DFT results

MnZrO3 (R3c) by Boltzmann equation in r2SCAN+U -> coherence fraction κ_C/κ_L at 300 K (r2SCAN+U, BTE) 6.18 %, mean relative phonon linewidth at 300 K (r2SCAN+U) 2.6 %
Rh7Pt2 (P-31m) by r2SCAN, for the best-conducting or the mean polarisation -> lowest plasmon energy ħω_p (highest-conductivity or averaged polarization) 8.58 eV
La4P3Br (Cmmm) by r2SCAN -> density 5.39 g/cm³, ΔE vs. competing phases 3 meV per atom, E_coh 5.26 eV per atom, DOS at E_F 0.38 per eV per atom
Ag2MgSiTe4 (I-42m) by r2SCAN+rVV10 -> net magnetic moment μ 0.0 Bohr magnetons per atom
YMoN3 (C2/c) by HSE06 -> theoretical minimum vertical gap between the valence and conduction bands 3.20 eV, density 5.02 g/cm³, ΔE vs. competing phases 1 meV per atom
FeAl2O4 (I41/amd) by r2SCAN+U -> phonon mean free path at 50% cumulative lattice thermal conductivity at 300 K (BTE, r2SCAN+U) 54.1 nm, r2SCAN+U BTE 4ph share of heat-carrying phonon scattering at T = 300 K 5.0 %
Ti4GaC2 (Cmcm) by r2SCAN, harmonic -> r2SCAN-calculated lowest optical vibrational frequency at Γ (minus sign for imaginary modes) 105 cm^-1, r2SCAN wavenumber of the highest optical mode at Γ excluding the non-analytical term 631 cm^-1, lowest wavenumber of the cell-doubling phonons calculated with r2SCAN (negative if imaginary) 64 cm^-1, r2SCAN imaginary soft-mode frequency (most negative value, 0 if none) 0 cm^-1, max. phonon freq. (r2SCAN) 631 cm^-1, average phonon frequency (r2SCAN) 336 cm^-1
A15 V3Ge (Pm-3n), (111) surface by r2SCAN -> electron work function 4.0 eV
GdGaO3 (Pnma) by derived from displacements and Berry phases for the dielectric response (r2SCAN) -> frequency of the softest polar mode 160 cm^-1
Mn2GaPaO6 (R3) by r2SCAN, with HSE06's ε∞ -> static dielectric constant κ 19
(001) Hf2Pd3P3 surface (Pnma) by r2SCAN -> surface energy 1.1 J m-2
(101) Cs2PSe5 surface (P-1) by r2SCAN+rVV10 -> surface energy 0.2 J m-2
CoPt3 (Pm-3m) by r2SCAN+rVV10 -> atomic volume 14 Å^3/atom [experiment: volume 14.06 Å³/atom (diffraction)]
Na4Sn2Bi5 (P2/m) by r2SCAN+rVV10 -> atomic volume 29 Å^3/atom
CaC (C2/m) by vdW-DF-cx -> net magnetic moment μ 0.0 Bohr magnetons per atom
(10-10) triple perovskite LiBa3Os2O9 surface by r2SCAN -> electron work function 3.2 eV
AgInGeSe4 (I-4) by r2SCAN+rVV10 -> atomic volume 26 Å^3/atom
ordered Hf0.5Zr0.5N (R-3m) by r2SCAN -> formation energy per atom -1.9 eV per atom
Ca2Cu(AsO4)2 (C2/m) by r2SCAN+U -> net magnetic moment μ 0.0 Bohr magnetons per atom
Zr2Ge (P-62m) by phonons alone in r2SCAN, at 300 K -> electronic mean free path ℓ at T = 300 K calculated with r²SCAN 6.0 nm
scheelite-type CaMoO4 by r2SCAN -> formation energy per atom -2.8 eV per atom [experiment: formation enthalpy -1544.6 kJ/mol (298 K)]
Mg3TeO6 (R-3) by r2SCAN -> theoretical minimum vertical gap between the valence and conduction bands 4.24 eV
Zr3Au2Al (Fd-3m) by r2SCAN -> phonon-limited resistivity at 300 K along the most conductive direction (r2SCAN) 201.14 uOhm cm
Rb2Sb4S7 (P-1) by HSE06+D3 -> theoretical minimum vertical gap between the valence and conduction bands 2.70 eV, theoretical electronic band gap E_g with SOC included 2.66 eV, density 3.94 g/cm³, ΔE vs. competing phases 18 meV per atom
BaSiTeO6 (P312) by HSE06 with spin-orbit coupling where it matters, over all directions -> conduction-band effective mass 0.55 m_0
Mg2ScSbO6 (R3) by r2SCAN -> largest principal value of the r2SCAN BTE lattice thermal conductivity tensor at 300 K 12.10 W/m·K
Ca2Si3O8 (C2/m) by DD-RSH-CAM -> theoretical E_gap 8.3 eV
ZrIr (Cmcm), (131) surface by r2SCAN -> electron work function 4.1 eV
CaAgZn (Pnma) by r2SCAN -> TDDFT reflectance at 58.4 nm 0.90 %, TDDFT reflectance at 30.4 nm 1.05 %, TD-DFT optical penetration depth δ_p at λ = 58.4 nm 23.9 nm, TD-DFT optical penetration depth δ_p at λ = 30.4 nm 16.1 nm
Nb13Pd3 (R-3m) by r2SCAN -> atomic volume 17 Å^3/atom
SrMg2N2 (P-3m1) by r2SCAN -> formation energy per atom -0.9 eV per atom
ZnMnTi2O6 (R3) by r2SCAN+U -> formation energy per atom -2.7 eV per atom